Simulation summary

Task: estimate the r²SCAN result for Cd3Mg2SeTe4 (space group Cm).
Answer: orientationally averaged effective hole mass (harmonic average) 0.341 m_e

Q: What does optPBE-vdW give for CuV (space group P4/mmm)?
A: The E_f is 0.1 eV per atom.

Q: What does r²SCAN give for CuCoNiW (space group F-43m)?
A: The avg. Fermi velocity vF is 3.169 10⁵ m/s and the spin polarization P close to the Fermi level is 24.05 %.

Q: What does PBEsol give for Pb4MgS5 (space group I4)?
A: The orientationally averaged effective hole mass (harmonic average) is 0.273 m_e, the G_VRH is 29.24 GPa, the Hill Young's modulus EH is 74.71 GPa, the C11 is 123.9 GPa and the C12 is 32.97 GPa.

Q: What does SevenNet-l3i5 (machine-learned potential) give for Au2GaAl2 (space group Cmc21) (remark: doubtful: it relaxed to a cell whose proportions differ from the given one's by over 8%; without LO-TO splitting)?
A: The top zone-centre optical mode is 269 1/cm.

Q: What does HSE06 give for Al5GaInSb7 (space group R3m)?
A: The E_f is -0.3 eV per atom.

Q: What does r²SCAN give for ScMg2N (space group R-3m) (fixed Mg2InN cell)?
A: The G_VRH is 28.92 GPa, the Hill Young's modulus EH is 76.71 GPa, the C11 is 165.4 GPa, the C12 is 46.23 GPa, the C13 is 33.36 GPa and the C33 is 117.5 GPa.

Task: estimate the r2SCAN+D3(BJ) result for C10H10O2S2 (space group C2/c).
Answer: orientationally averaged effective hole mass (harmonic average) 3.513 m_e

Q: What does PBEsol give for Fe2Si (space group P-3m1) (biaxially strained by -0.5% in the (0001) plane)?
A: The unit cell dimension a is 3.865 Å, the c is 4.793 Å, the theoretical density is 7.486 g cm⁻³, the mean NN distance is 2.353 Å, the minimum first-shell coordination distance d_min of Fe is 2.335 Å and the longest Fe–neighbour distance in the first coordination sphere is 2.409 Å.
In experiments on unstrained Fe2Si (P-3m1), a = 3.978, c = 5.069 Å (single crystal, single-crystal X-ray diffraction). In experiments on unstrained Fe2Si (phase not stated), the density is 7 g/cm³.

Q: What does sX-LDA give for MgBa2SeO6 (space group Fm-3m)?
A: The power reflection coefficient at 589 nm is 11.28 %, the n at 589 nm is 2.012, the 589 nm extinction coefficient is 0.000, the n at 193 nm is 2.057 and the 193 nm extinction coefficient is 0.039.

Q: What does PET-OMat-S (machine-learned potential) give for TiCr2NiSe6 (space group R3)?
A: The V/N is 20 Å³/atom.

Q: What does r²SCAN give for TaK2Cl6 (space group Fm-3m)?
A: The electronic density of states near the Fermi level (within about 0.2 eV) is 0.991 states/eV per atom.

Q: What does r²SCAN give for In3B2AsSb4 (space group Imm2)?
A: The V/N is 26 Å³/atom.

Q: What does HSE06 give for NiAs-type MgTe (space group P63/mmc) ((0001) biaxial strain, ε∥ = +4.5%, ε⊥ = 0)?
A: The calculated energy gap is 1.3 eV.
Experimentally, unstrained MgTe (F-43m) has a band gap of 3.6 eV.

Q: What does PET-OMat-S (machine-learned potential) give for MoAs2 (space group Cmc21) (at a pressure of 3 GPa)?
A: The V/N is 17 Å³/atom.
When MoAs2 (C2) at ambient pressure is measured, the volume is 16.77 Å³/atom (diffraction).

Task: estimate the rVV10 result for C4H24Cl2N8NiO8Se4 (space group P-1) (fixed C4H24Cl2N8NiO8S4 cell).
Answer: mean NN distance 1.267 Å and average Se-site bond length (2 nearest neighbors) 1.657 Å

Task: estimate the MACE-MPA-0 (machine-learned potential) result for MnFeCoNi (space group I-4m2).
Answer: V/N 11 Å³/atom

Task: estimate the evGW@r2SCAN result for PtCdLa2O6 (space group R-3) (+2.4% uniaxial strain parallel to [1-100]).
Answer: calculated energy gap 4.0 eV

Task: estimate the PET-MAD-S 1.6 (machine-learned potential) result for GaAlAg4Y6 (space group C2/m) (biaxially strained by +1.6% in the (010) plane).
Answer: V/N 24 Å³/atom

Q: What does PBEsol give for Hg3BeS2Te2 (space group R3m) (fixed BeCd3S2Te2 cell)?
A: The bulk modulus is 56 GPa.

Q: What does r²SCAN give for Na2InBiBr6 (space group R3)?
A: The elastic Debye temperature θD is 117.5 K.

Task: estimate the PET-OMat-S (machine-learned potential) result for CoAuO2 (space group P63/mmc) (-1.5% uniaxial strain parallel to [0001]).
Answer: V/N 11 Å³/atom

Q: What does r²SCAN give for GaPbAg2La4 (space group R-3m)?
A: The V/N is 29 Å³/atom.

Q: What does r²SCAN give for Sn6CuCo (space group R-3)?
A: The calculated energy gap is 0.0 eV.

Task: estimate the vdW-DF-C09 result for Ni3MnS4 (space group P-43m).
Answer: lowest ω_opt(Γ) (< 0 if imaginary) 102.3 1/cm

Task: estimate the PET-MAD-S 1.6 (machine-learned potential) result for In4HgPd (space group R-3m).
Answer: V/N 24 Å³/atom

Task: estimate the PBEsol result for CrZr3Se6 (space group R-3).
Answer: V/N 21 Å³/atom

Q: What does mBEEF give for Al5Ni3Pt2 (space group P2/m)?
A: The electronic density of states near the Fermi level (within about 0.2 eV) is 0.339 states/eV per atom.

Q: What does HSE06 give for CdBa2S3 (space group Pnma)?
A: The theoretical density is 4.688 g cm⁻³, the mean NN distance is 2.742 Å, the unit cell dimension a is 12.18 Å, the lattice constant b is 4.342 Å, the c is 12.94 Å and the average Cd-site bond length (4 nearest neighbors) is 2.538 Å.
As measured, it has a = 8.915, b = 4.336, c = 17.244 Å (diffraction, on the paper's own axes).

Q: What does PBEsol give for Bi2Si3O9 (space group P63/m) (at a pressure of 2 GPa)?
A: The effective mass of electrons is 0.89 m_e.

Q: What does PBEsol give for Hg2Mg3SeTe4 (space group R3m) (biaxially strained by -1% in the (0001) plane)?
A: The orientationally averaged effective hole mass (harmonic average) is 0.151 m_e, the strain energy per atom is 1.491 meV per atom and the average of the two in-plane principal stresses (tension taken as positive) is -0.733 GPa.

Q: What does r²SCAN give for Ga2Al6N6AsP (space group Cm) (+3% uniaxial strain along [100])?
A: The V/N is 13 Å³/atom.